When rhombohedral silver bismuth oxide (AgBiO2) (R-3m, rhombohedral) (under biaxial strain of +1.5% in the (0001) plane) is calculated with DFT (r2SCAN) (remark: without LO-TO splitting), the highest-frequency Γ mode without LO–TO splitting is 547 cm⁻¹.
We ran DFT (PBE) on tetragonal scandium aluminum nitride (ScAlN2) (P4/mmm, tetragonal) (under biaxial strain of -0.8% in the (110) plane) (remark: without LO-TO splitting) and found that its highest-frequency Γ mode without LO–TO splitting is 632 cm⁻¹.
We ran PET-OMat-S (machine-learned potential) on In3V3N8 (P-6) (remark: without LO-TO splitting) and found that its highest-frequency Γ mode without LO–TO splitting is 879 cm⁻¹.
We ran DFT (PBE) on a 2D sheet of scandium sesquitelluride (Sc2Te3) (uniaxial ε = +1% along the shortest lattice translation) (remark: without LO-TO splitting) and found that its highest-frequency Γ mode without LO–TO splitting is 241 cm⁻¹.
We ran PET-OMat-S (machine-learned potential) on monoclinic scandium yttrium gallium nitride (Sc3YGaN5) (Cm, monoclinic) (remark: without LO-TO splitting) and found that its highest-frequency Γ mode without LO–TO splitting is 598 cm⁻¹.
When cubic cesium molybdenum sodium fluoride (Cs2MoNaF6) (Fm-3m, cubic) (+2.4% (111) biaxial strain, out-of-plane dimension fixed) is calculated with DFT (PBE) (remark: without LO-TO splitting), the highest-frequency Γ mode without LO–TO splitting is 467 cm⁻¹.
We ran DFT (PBEsol) on w-boron nitride (P6_3mc, hexagonal) (uniaxially strained by -3% along [11-20], zero transverse strain) (remark: without LO-TO splitting) and found that its highest-frequency Γ mode without LO–TO splitting is 1140 cm⁻¹. Measurements on unstrained BN (hexagonal, AA' stacking, P63/mmc) find a highest zone-centre phonon of 1366 cm⁻¹ (Raman spectroscopy).
When rock-salt lanthanum monoantimonide (Fm-3m, cubic) (under biaxial strain of -2% in the (001) plane) is calculated with PET-OMat-S (machine-learned potential) (remark: without LO-TO splitting), the highest-frequency Γ mode without LO–TO splitting is 127 cm⁻¹.
We ran PET-OMat-S (machine-learned potential) on tetragonal strontium aluminum niobate (Sr2AlNbO6) (P4/mmm, tetragonal) (remark: without LO-TO splitting) and found that its highest-frequency Γ mode without LO–TO splitting is 753 cm⁻¹.
When Ga3AlAs3Sb (P3m1) is calculated with DFT (PBEsol) (remark: without LO-TO splitting), the highest-frequency Γ mode without LO–TO splitting is 363 cm⁻¹.
When trigonal SiGe (P-3m1, trigonal) (under biaxial strain of -1.2% in the (0001) plane) is calculated with PET-OMat-S (machine-learned potential) (remark: without LO-TO splitting), the highest-frequency Γ mode without LO–TO splitting is 479 cm⁻¹. Measurements on Si0.5Ge0.5 (diamond-type random alloy, Fd-3m) find a highest zone-centre phonon of 490 cm⁻¹ (film, 300 K, Raman scattering).
We ran GFN1-xTB (tight binding) on rock-salt titanium(III) nitride (Fm-3m, cubic) (remark: without LO-TO splitting) and found that its highest-frequency Γ mode without LO–TO splitting is 286 cm⁻¹.
We ran MACE-MPA-0 (machine-learned potential) on ZrNbO4 (R-3m) (remark: without LO-TO splitting) and found that its highest-frequency Γ mode without LO–TO splitting is 505 cm⁻¹.
When orthorhombic InBPSb (Pmm2, orthorhombic) is calculated with DFT (PBEsol) (remark: without LO-TO splitting), the highest-frequency Γ mode without LO–TO splitting is 761 cm⁻¹.
We ran rev-vdW-DF2 on hexagonal InBNP (P-6m2, hexagonal) (remark: without LO-TO splitting) and found that its highest-frequency Γ mode without LO–TO splitting is 408 cm⁻¹.
We ran r²SCAN+D3(BJ) on orthorhombic aluminium thiophosphate (AlPS4) (I222, orthorhombic) (remark: without LO-TO splitting) and found that its highest-frequency Γ mode without LO–TO splitting is 592 cm⁻¹.
When rhombohedral Ge4TeSe3 (R3m, rhombohedral) is calculated with DFT (PBE) (remark: without LO-TO splitting), the highest-frequency Γ mode without LO–TO splitting is 159 cm⁻¹.
We ran SevenNet-l3i5 (machine-learned potential) on a 2D sheet of cupric selenide (CuSe) (cell parameters taken from FeSe) (remark: without LO-TO splitting) and found that its highest-frequency Γ mode without LO–TO splitting is 254 cm⁻¹.
We ran DFT (PBE) on alpha′-Ag3In (Pm-3m) (remark: without LO-TO splitting) and found that its highest-frequency Γ mode without LO–TO splitting is 140 cm⁻¹.
When orthorhombic zirconium titanium molybdenum silicide (ZrTi2MoSi8) (C222, orthorhombic) is calculated with SevenNet-0 (machine-learned potential) (remark: without LO-TO splitting), the highest-frequency Γ mode without LO–TO splitting is 344 cm⁻¹.
When trigonal NbWCO (P3m1, trigonal) is calculated with DFT (PBE) (remark: without LO-TO splitting), the highest-frequency Γ mode without LO–TO splitting is 751 cm⁻¹.
We ran PET-OMat-S (machine-learned potential) on hexagonal Pr-Au-Cd compound PrAuCd (P6_3/mmc, hexagonal) (remark: without LO-TO splitting) and found that its highest-frequency Γ mode without LO–TO splitting is 140 cm⁻¹.
When hexagonal Ru-Ni compound Ru5Ni (P-6m2, hexagonal) is calculated with MACE-MPA-0 (machine-learned potential) (remark: without LO-TO splitting), the highest-frequency Γ mode without LO–TO splitting is 234 cm⁻¹.
When a 2D sheet of gallium mononitride (GaN) is calculated with GFN1-xTB (tight binding) (remark: without LO-TO splitting), the highest-frequency Γ mode without LO–TO splitting is 542 cm⁻¹.